Simulation summary

Ba₂Al₂O₅ in No. 123
functional: MACE-MPA-0 (machine-learned potential)
isotropic shear modulus μ (Hill approximation): 73.76 GPa
VRH Young's modulus: 185.4 GPa
elastic constant C11: 186.3 GPa
elastic constant C12: 132.0 GPa
elastic constant C13: 66.65 GPa
elastic constant C33: 239.8 GPa

As₄Se₂S₃ in No. 15, under uniaxial strain of -3.6% in the [100] direction
functional: HSE06+D3(BJ)
calculated Eg (direct): 1.395 eV
harmonic mean of the directional hole effective masses: 0.388 m_0
median photon energy of the optical transitions: 4.574 eV

BiScO₃ in No. 160
functional: LAK
mean atomic volume: 15.1 A^3/atom
experiment: BiScO3 (C2): volume = 13.73 Å³/atom (diffraction)

Y₃BiO₆ in No. 148
functional: hybrid DFT (HSE06)
calculated Eg (direct): 3.892 eV

Au₃Ga in No. 71
functional: DFT-PBEsol
unit-cell parameter a: 3.640 Å
unit cell dimension c: 8.864 Å
volumetric mass density: 16.17 g/cm3
mean nearest-neighbor separation: 2.718 Å
minimum Au–neighbor distance d_min: 2.697 Å

Zr₅NbC₂As₂ in No. 38
functional: PET-OMat-S (machine-learned potential)
isotropic shear modulus μ (Hill approximation): 80.77 GPa
VRH Young's modulus: 205.5 GPa
ν_VRH: 0.272
polycrystalline P-wave velocity: 6.036 km s⁻¹
shear sound speed (polycrystalline): 3.378 km s⁻¹
Debye characteristic temperature from elastic data: 435.7 K

K2CaZrSe4 in P2/m
functional: DFT (r2SCAN)
calculated Eg (direct): 1.093 eV

VIr₂Co in No. 59
functional: MS-PBEl
N(E) within ~0.2 eV of EF: 0.702 states/eV per atom

LaCoGeN in No. 129
functional: DFT (r2SCAN)
formation energy from the elements: -0.92 eV atom⁻¹

Mg₅HgS₄Se₂ in No. 156
functional: hybrid DFT (HSE06)
calculated Eg (direct): 2.263 eV
median photon energy of the optical transitions: 7.523 eV

YAg₂Sb in No. 194
functional: DFT-PBEsol
mean atomic volume: 21.6 A^3/atom

GdScCu₄ in No. 51
functional: hybrid DFT (HSE06)
remark: doubtful: it includes the strain energy of another functional's geometry
energy difference ΔE with respect to the Pmna ordered configuration: -8.388 meV/atom

KZr₂PbO₆ in No. 15
functional: DFT (r2SCAN)
volumetric mass density: 4.912 g/cm3
mean nearest-neighbor separation: 2.104 Å
unit-cell parameter a: 12.32 Å
cell length b: 9.775 Å
unit cell dimension c: 6.125 Å
lattice parameter β (conventional cell): 105.9 °

γ-Si3N4 in Fd-3m, +3% biaxial strain in the (111) plane
functional: hybrid DFT (HSE06)
mean atomic volume: 8.6 A^3/atom
experiment: unstrained Si3N4 (P63/m): volume = 10.42 Å³/atom (diffraction)

C₅H₈F₄N₂O in No. 15
functional: HSE06+D3(BJ)
calculated Eg (direct): 6.426 eV

La₂Au₆Zn in No. 164
functional: PET-MAD-S 1.6 (machine-learned potential)
formation energy from the elements: -0.64 eV atom⁻¹

BaAu₃Ni₂ in No. 191
functional: DFT-PBEsol
N(E) within ~0.2 eV of EF: 0.600 states/eV per atom
isotropic shear modulus μ (Hill approximation): 46.50 GPa
VRH Young's modulus: 123.2 GPa
elastic constant C11: 159.2 GPa
elastic constant C12: 84.91 GPa
elastic constant C13: 94.63 GPa

Nb₁₅Co in No. 65
functional: DFT (LDA)
N(E) within ~0.4 eV of EF: 1.196 states/eV per atom

CdZrSi₂O₇ in No. 5, under uniaxial strain of -4.5% in the [100] direction
functional: MACE-MPA-0 (machine-learned potential)
E_strain: 13.38 meV/atom
uniaxial stress (tension positive): -7.391 GPa

FePdS₂ in No. 187, -3% [0001] uniaxial strain, lateral dimensions fixed
functional: DFT-PBEsol
total magnetic moment per atom: 0.00 μB per atom

Li₃BrI₂ in No. 44
functional: DFT (LDA)
mean atomic volume: 28.1 A^3/atom

YSn3N4 in P63/mmc
functional: DFT-PBEsol
N(E) within ~0.4 eV of EF: 0.103 states/eV per atom

hexagonal CdSe, +6.75% shear deformation between [0001] and [112̄0]
functional: EV93
calculated Eg (direct): 1.174 eV
experiment: unstrained CdSe (P63mc): band gap = 1.7 eV (300 K)

Hf₃VC₃N in No. 160
functional: DFT-PBEsol
lowest zone-center optical phonon frequency (negative if imaginary): 93.14 1/cm

Rb₂AgRhCl₆ in No. 225
functional: SCAN
effective mass of electrons: 0.44 m_0

CuAl2-type FeGe₂
functional: SevenNet-l3i5 (machine-learned potential)
formation energy from the elements: -0.09 eV atom⁻¹

CoAu5 in P4/mmm, -0.75% biaxial strain in the (001) plane
functional: MACE-MPA-0 (machine-learned potential)
mean atomic volume: 16.9 A^3/atom

RhGe₂ in No. 225
functional: PET-OMat-S (machine-learned potential)
formation energy from the elements: -0.31 eV atom⁻¹

CrRu2ZnN in P4/mmm
functional: SevenNet-0 (machine-learned potential)
lowest zone-center optical phonon frequency (negative if imaginary): -174.4 1/cm

VFeCoSi in No. 93
functional: DFT (r2SCAN)
N(E) within ~0.4 eV of EF: 0.567 states/eV per atom
spin polarization near the Fermi level: 78.28 %
max. atomic spin moment ms: 1.054 Bohr magnetons

Cs₂GeCl₅Br in No. 107, under uniaxial strain of +3% in the [001] direction
functional: HLE17
calculated energy band gap: 2.39 eV

FeMn₂Ni in No. 10, fixed FePd₂Ni cell
functional: DFT (r2SCAN)
calculated energy band gap: 0.00 eV